PBE0 run on Zr₄Sm₂Sr₃F₂₈ [Cm, No. 8] (remark: 4f levels left out) finished: computed band gap = 8.27 eV
HSEsol run on HfBaTe₃ [P6₃mc, No. 186] finished: computed band gap = 0.00 eV
r2SCAN+U run on Ni₃TeO₆ [P1, No. 1] finished: computed band gap = 2.32 eV; vs expt.: Ni3TeO6 (R3): band gap 2.6 eV (single crystal, optical transmittance)
PBE run on TlCs₂ [Fm3̄m, No. 225] finished: computed band gap = 0.00 eV
HSE06 run on palmierite-type Nb₂Ba₃O₈ finished: computed band gap = 6.15 eV
HSE06 run on Ag₃LiO₂ [Ibam, No. 72] finished: computed band gap = 1.84 eV
HSE06 run on MoNaS₂ [P1̄, No. 2] finished: computed band gap = 1.49 eV
HSE06 run on RbLuS2 [P63/mmc] finished: computed band gap = 3.28 eV; vs expt.: RbLuS2 (R-3m): band gap 4.0 eV (doped, band edge in photoluminescence excitation)
r2SCAN run on thortveitite (Sc2Si2O7) [C2/m] finished: computed band gap = 4.95 eV
HSE06 run on TaThO₄Cl [P1̄, No. 2] finished: computed band gap = 6.04 eV
HSE06 run on BeLi₂Se₂ [P4̄m2, No. 115] finished: computed band gap = 2.96 eV
r2SCAN run on VDyO₄ [I4₁/amd, No. 141] (remark: 4f levels left out) finished: computed band gap = 3.34 eV; vs expt.: optical gap 3.72 eV (roughly, at an unstated temperature, by diffuse reflectance, on a polycrystal)
r2SCAN+rVV10 run on BeNaN [Cmce, No. 64] finished: computed band gap = 1.74 eV
r2SCAN run on BeB₂C₂ [Pmmn, No. 59] finished: computed band gap = 0.42 eV
an optimally tuned hybrid with spin-orbit coupling run on Mg₂YRbSe₄ [R3̄m, No. 166] finished: computed band gap = 4.00 eV
HSE06 run on CdCa₂P₂ [Cmc2₁, No. 36] finished: computed band gap = 2.01 eV; vs expt.: optical gap 1.98 eV (at an unstated temperature, by optical measurements)
PBEsol run on Fe₂KSe₂ [I4/mmm, No. 139] finished: computed band gap = 0.00 eV
HSE06 run on Sn₂ZnBaSe₆ [P1, No. 1] finished: computed band gap = 2.12 eV
r2SCAN run on CaNaP [Pnma, No. 62] finished: computed band gap = 2.01 eV
PBE run on MoLa₂O₅ [I4/m, No. 87] finished: computed band gap = 0.44 eV
HSE06 run on CaB₂O₄ [C2/c, No. 15] finished: computed band gap = 7.28 eV
r2SCANh run on PbLaO2Cl [P21/m] finished: computed band gap = 4.26 eV
PBE run on CaCoN [P42/mmc] finished: computed band gap = 0.00 eV
PBE run on Cu₅LuS₄ [P2₁/m, No. 11] finished: computed band gap = 0.62 eV